{"formula": "WHfO4", "sg": "Cmmm", "xc": "RPBE", "calculated band gap [eV]": 0.00}
{"formula": "AsB2GaN2", "sg": "P3m1", "case": "pressurized to 5 GPa", "xc": "PBEsol", "change in volume [%]": -2.519}
{"formula": "Ge4N8SiZr", "sg": "C2/m", "xc": "rev-vdW-DF2", "energy of formation [eV per atom]": -0.38}
{"formula": "BrCl2ISr2", "sg": "R3m", "case": "under biaxial strain of +1.2% in the (0001) plane", "xc": "PBE", "volume [Å³ per atom]": 35.7}
{"formula": "MgO6Sn2Zn", "sg": "R3", "xc": "PBE", "hole mass (harmonic mean over directions) [m_e]": 2.204}
{"formula": "AlInO3", "sg": "R3c", "case": "under biaxial strain of +0.5% in the (10-10) plane", "xc": "LDA", "hole mass (harmonic mean over directions) [m_e]": 2.472, "energy relative to the unstrained cell [meV/atom]": 0.549, "mean in-plane stress, positive in tension [GPa]": 1.724}
{"formula": "Co4Mn3", "sg": "R-3m", "xc": "MEAM (force field)", "shear modulus (Hill average) [GPa]": 63.87, "Young's modulus (Hill average) [GPa]": 171.0, "elastic constant C11 [GPa]": 276.4, "elastic constant C12 [GPa]": 131.2, "elastic constant C13 [GPa]": 123.0, "elastic constant C33 [GPa]": 281.0}
{"formula": "Mg2O3Zn", "sg": "P-3m1", "case": "-2.4% strain applied along the [0001] axis", "xc": "SevenNet-l3i5+D3(BJ) (machine-learned potential)", "energy relative to the unstrained cell [meV/atom]": 4.215, "uniaxial stress, positive in tension [GPa]": -5.869}
{"formula": "Fe3GeMn6Si2", "sg": "P-3m1", "case": "(0001) plane strained biaxially by -2.25%, remaining dimensions unchanged", "xc": "PBEsol", "calculated band gap [eV]": 0.00}
{"formula": "AlGaInSb3", "sg": "P3m1", "xc": "r2SCAN+D3(BJ)", "remark": "doubtful: the gap is so narrow that the bands may be crossed or inverted", "calculated smallest direct gap [eV]": 0.076}
{"formula": "BrGePPb", "sg": "Pmn2_1", "case": "under biaxial strain of +1% in the (010) plane", "xc": "rev-vdW-DF2", "energy relative to the unstrained cell [meV/atom]": 1.236, "mean in-plane stress, positive in tension [GPa]": 0.762}
{"formula": "GST (Ge2Sb2Te5)", "sg": "P-1", "case": "P-1 chemical order, 50% hetero-pairs", "experiment": "Ge2Sb2Te5 (layered tetradymite-like, P-3m1): formation enthalpy -96.16 kJ/mol (298 K, silver-saturated, extrapolated from 455-505 K, EMF of galvanic cells)", "xc": "PET-MAD-S 1.6 (machine-learned potential)", "energy of formation [eV per atom]": -0.06}
{"formula": "Hg2ClI", "sg": "I4mm", "case": "+1% uniaxial strain along [110]", "xc": "SevenNet-0+D3(BJ) (machine-learned potential)", "volume [Å³ per atom]": 31.7}
{"formula": "Al2LiRh", "sg": "Fm-3m", "experiment": "volume 13.35 Å³/atom (diffraction)", "xc": "PET-OMat-S (machine-learned potential)", "volume [Å³ per atom]": 13.7}
{"formula": "Mg3ZnO4", "sg": "Imm2", "case": "+1% uniaxial strain along [100]", "xc": "PBE", "hole mass (harmonic mean over directions) [m_e]": 1.977, "energy relative to the unstrained cell [meV/atom]": 0.320, "uniaxial stress, positive in tension [GPa]": 0.952}
{"formula": "beta-tin", "experiment": "volume 27.05 Å³/atom (diffraction)", "xc": "GFN1-xTB (tight binding)", "volume [Å³ per atom]": 22.2}